Q: What does revPBE give for a sheet of CuSn3O4?
A: The magnetization M is 0.00 μ_B/atom.

Q: What does PBE+U give for Sr2LaCr3O8 (space group P4/mmm, No. 123)?
A: The magnetization M is 0.00 μ_B/atom.

Task: estimate the PBEsol result for CuNi4FeS8 (space group F-43m, No. 216) (cell parameters taken from CuCr4FeS8).
Answer: magnetization M 0.07 μ_B/atom

Task: estimate the LDA+U result for Na2FeO3 (space group Cmc21) (+1% biaxial strain in the (001) plane, other dimensions held).
Answer: magnetization M 0.00 μ_B/atom

Q: What does WC give for TlCuAl2O4 (space group P-6m2, No. 187)?
A: The magnetization M is 0.02 μ_B/atom.

Task: estimate the PBE result for BaCaRu2O6 (space group P4/mmm, No. 123).
Answer: magnetization M 0.33 μ_B/atom

Task: estimate the PBEsol result for MnCoPtNi (space group Pmm2, No. 25) (under biaxial strain of +1% in the (100) plane, other dimensions fixed).
Answer: magnetization M 1.52 μ_B/atom

Task: estimate the HSEsol result for MnSe (space group P63/mmc) (remark: not the ground state).
Answer: magnetization M 2.45 μ_B/atom

Task: estimate the PBE result for K3MoBr6 (space group Fm-3m, No. 225).
Answer: magnetization M 0.30 μ_B/atom

Task: estimate the PBEsol result for FeNi (space group P4/mmm, No. 123) (cell parameters taken from FePd).
Answer: magnetization M 1.74 μ_B/atom
Measurements on unstrained Fe0.5Ni0.5 (alloy, Fm-3m) find a saturation moment per atom of 1.69 μB (experimental value quoted from Swartzendruber et al.).

Task: estimate the PW91 result for Fe3Pd5 (space group Pmm2, No. 25).
Answer: magnetization M 1.31 μ_B/atom

Q: What does PBE+U give for Rb2MnHgF6 (space group I4/mmm)?
A: The magnetization M is 0.00 μ_B/atom.

Task: estimate the r²SCAN result for Rb2MnTe2 (space group Ibam, No. 72).
Answer: magnetization M 1.00 μ_B/atom

Q: What does revPBE give for spinel CuCr2S4?
A: The magnetization M is 0.72 μ_B/atom.
In the lab, it shows a saturation moment per atom of 0.654 μB (normal spinel).

Task: estimate the r²SCAN result for Sr4VCr6O16 (space group Imm2, No. 44).
Answer: magnetization M 0.04 μ_B/atom

Q: What does PBEsol give for Cr2HfCN2 (space group I4/mmm, No. 139) (remark: not the ground state)?
A: The magnetization M is 0.81 μ_B/atom.